* Sc6Ir5 (Immm): PBEsol formation energy -0.93 eV/atom
* BaSrCa2Sb2O (Imm2): HSE06 bulk modulus 38 GPa
* Fe2TlSe2 (I4/mmm), (100) face, 3.6 Å thin film: TM calculated band gap 0.00 eV
* K2NbCl6 (P4/mnc), point defect I_{Cl} (1-fold site), substitution level 1/24: rMS-RPBEl (remark: doubtful: it includes the strain energy of another functional's geometry) substitution energy 0.99 eV
* Cs4Au2AsBi (Amm2), Sb substituting for Bi, 1 in 4: LC-ωPBE calculated widest gap near the Fermi level 5.971 eV, calculated gap between filled and empty levels 5.971 eV
* Fe3Co4, (001) film, about 10 Å thick ({100} on the underlying cubic axes), with Mn for the outermost Co: HISS calculated band gap 0.00 eV
* Y3PtZn2 (P-3m1), neutral point defect H_{i}, 36-atom supercell, elemental reference states: SevenNet-0 (machine-learned potential) formation energy -0.36 eV
* MgCd4Se2Te3 (Cm), (010) face, 6.7 Å thin film: PBEsol ionization potential 5.49 eV
* Cs2RbMg12As9 (Cmmm): r2SCAN hole mass (harmonic mean over directions) 0.909 m_e, energy of mixing from CsMg4As3 and RbMg4As3 in the P4/mmm structure 0.872 meV/atom
* CsRb4I5 (Immm), point defect Se_{I} (site 1 of 3), substitution level 1/15: DSH (remark: doubtful) calculated widest gap near the Fermi level 3.823 eV
* Ru3Ir (Pmmn), (100) face, 4.3 Å thin film: WC (remark: doubtful: it includes the strain energy of another functional's geometry) surface energy 2.87 J/m2
* CdSnO3 (Pnma), (100) face, 8.4 Å thin film: HSE06 mean distance to the nearest neighbour 2.048 Å, distance between the film's outermost nuclei 7.676 Å, shortest distance between two atoms 1.963 Å
* Mg2LaZn2Sn2, (11-20) film, about 9 Å thick (on the ordered crystal's own axes): PBEsol density of states within about 0.2 eV of the Fermi level 0.419 states/eV per atom
* ZrSn3S7Se (Pm), sheet, 2 layers: GLLB-SC hole mass (harmonic mean over directions) 0.363 m_e
* La2Rh (R-3m), (11-20) surface, 10.6 Å film: PBEsol calculated band gap 0.00 eV
* In2Ga2AlSb5 (I-4m2), (100) surface, 8.9 Å film: HSE06 calculated smallest direct gap 1.164 eV
* IrRh3 (I4/mmm), (100) face, 5.7 Å thin film: LDA (remark: doubtful: it includes the strain energy of another functional's geometry) surface energy 3.10 J/m2
* Ga3Al2N2Sb2P (Cm): r2SCAN density of states within about 0.4 eV of the Fermi level 0.142 states/eV per atom, energy of mixing from Ga3Al2N2P3 and Ga3Al2N2Sb3 in the Cm structure 44.87 meV/atom
* NaCl-type YS, (001) face, 10.9 Å thin film: r2SCAN+SOC work function 2.33 eV
* Sc2ZnAl3 (Pmm2), neutral point defect Va_{Zn}, calculated in a cell of 36 atoms: PBEsol density of states within about 0.4 eV of the Fermi level 0.554 states/eV per atom
* SiC (Amm2): r2SCAN formation energy 0.13 eV/atom [measured: SiC (F-43m): formation enthalpy = -73.1 kJ/mol, or -0.379 eV per atom (give or take 0.033, at 298 K)]
* VW3 (Fm-3m), (110) face, 8.8 Å thin film: r2SCAN work function 4.82 eV
* TlTaF6 (Fm-3m): SevenNet-l3i5 (machine-learned potential) volume 26.3 Å³/atom
* Mg2ZnO3 (P4/nmm), (100) face, 9.0 Å thin film: PBEsol calculated band gap 1.03 eV
* ScZrZn2 (Fm-3m), neutral point defect Zn_{Sc}, calculated in a cell of 32 atoms: r2SCAN mean outward shift of the defect site's first shell of neighbours -0.011 Å, largest shift of a host atom 0.116 Å
* La4InCl5 (P-1), neutral Cl interstitial, 30-atom cell: HSEsol density of states within about 0.4 eV of the Fermi level 0.310 states/eV per atom
* Fe6BGe2 (P-62m): MGGAC magnetic moment 1.53 μB/atom
* InGa2P2As (P3m1), point defect C_{As} (site 2 of 2), substitution level 1/6: r2SCAN calculated widest gap near the Fermi level 1.067 eV, calculated gap between filled and empty levels 0.000 eV
* Zn2OS (I-42d), (110) face, 3.5 Å thin film: rMS-RPBEl ionization potential 6.12 eV
* NbIn (I4/mmm), point defect Ga_{In}, substitution level 1/12: PBEsol density of states within about 0.4 eV of the Fermi level 0.615 states/eV per atom
* MgCdZnO3 (P63mc), neutral point defect Zn_{Cd}, calculated in a cell of 48 atoms: PBEsol calculated widest gap near the Fermi level 0.583 eV, calculated gap between filled and empty levels 0.583 eV
* YbSn3, (111) film, about 11 Å thick, with Pb for the outermost Sn: r2SCAN density of states within about 0.2 eV of the Fermi level 0.440 states/eV per atom